[DD-r²SCANH] AlZnPO (Pca2_1, no. 29): theoretical smallest valence-to-conduction band gap at the same k-point = 2.760 eV
[PBEsol] SnSi7 (I-42m, no. 121): theoretical smallest valence-to-conduction band gap at the same k-point = 0.504 eV
[DSH] NbLi3S3Te (R3m, no. 160): theoretical smallest valence-to-conduction band gap at the same k-point = 4.596 eV
[MS2] ScYRb2Se4 (P2/m, no. 10): theoretical smallest valence-to-conduction band gap at the same k-point = 2.004 eV
[r²SCAN+D3(BJ)] Al4TeSeS2 (R3m, no. 160): theoretical smallest valence-to-conduction band gap at the same k-point = 1.761 eV
[evGW@r²SCAN] Zn2Hg2CdSe5 (I-4m2, no. 119): theoretical smallest valence-to-conduction band gap at the same k-point = 0.987 eV
[LDA] Y2ScInN4 (Cmmm), at 2.5 GPa: theoretical smallest valence-to-conduction band gap at the same k-point = 0.758 eV
[MVS] CdRuSrH6 (Cm, no. 8): theoretical smallest valence-to-conduction band gap at the same k-point = 2.629 eV
[SCAN] scheelite-type AgTcO4 (I41/a): theoretical smallest valence-to-conduction band gap at the same k-point = 1.651 eV
[HSE06] orthorhombic LaGaO3 (Pnma): theoretical smallest valence-to-conduction band gap at the same k-point = 5.609 eV; vs measured: band gap 4.4 eV
[HLE16] Ca2ZnWO6 (I4/m): theoretical smallest valence-to-conduction band gap at the same k-point = 3.169 eV
[rVV10] cinnabar (HgS) (P3221), +0.8% biaxial strain in the (11-20) plane: theoretical smallest valence-to-conduction band gap at the same k-point = 1.185 eV; vs measured: unstrained HgS (red HgS, P3121): band gap 2.1 eV
[HSE06] CoNbSi (F-43m, no. 216), +1.5% uniaxial strain parallel to [111]: theoretical smallest valence-to-conduction band gap at the same k-point = 1.832 eV
[PBEsol] SnSrS2 (R-3m, no. 166): theoretical smallest valence-to-conduction band gap at the same k-point = 1.179 eV
[DD-r²SCANH+SOC] MgCaPCl (R-3m, no. 166): theoretical smallest valence-to-conduction band gap at the same k-point = 4.310 eV
[r2SCAN] SnPb3STe3 (R3m, no. 160), +1% uniaxial strain parallel to [0001]: theoretical smallest valence-to-conduction band gap at the same k-point = 0.839 eV
[rev-vdW-DF2] AlBN2 (Pmn21): theoretical smallest valence-to-conduction band gap at the same k-point = 4.622 eV
[PBEsol] BaMgAg2V2O8 (P-3), +2.25% uniaxial strain along [1-100], other dimensions held: theoretical smallest valence-to-conduction band gap at the same k-point = 2.835 eV
[r²SCAN+SOC] Ag2RbFrTe2 (P-3m1, no. 164): theoretical smallest valence-to-conduction band gap at the same k-point = 0.678 eV
[PBEsol+SOC] TiBaF6 (R-3m, no. 166), +2.4% uniaxial strain parallel to [11-20]: theoretical smallest valence-to-conduction band gap at the same k-point = 4.684 eV
[HSE06] ZnPb3SeTe3 (Cm, no. 8): theoretical smallest valence-to-conduction band gap at the same k-point = 1.174 eV, hole effective mass (harmonic mean over directions) = 0.355 m₀
[r²SCAN50] CdP2 (Pna2_1, no. 33): theoretical smallest valence-to-conduction band gap at the same k-point = 4.639 eV; vs measured: CdP2 (P43212): band gap 2.06 eV (single crystal, 300 K)
[PBE0] Al3GaAsSb3 (Amm2, no. 38), pressurized to 4 GPa: theoretical smallest valence-to-conduction band gap at the same k-point = 1.328 eV
[HSE06] InS (Pnnm, no. 58), +0.5% biaxial strain parallel to (001): theoretical smallest valence-to-conduction band gap at the same k-point = 2.517 eV; vs measured: unstrained InS (orthorhombic, Pnnm): smallest direct gap 2.58 eV (single crystal, 10 K, optical absorption)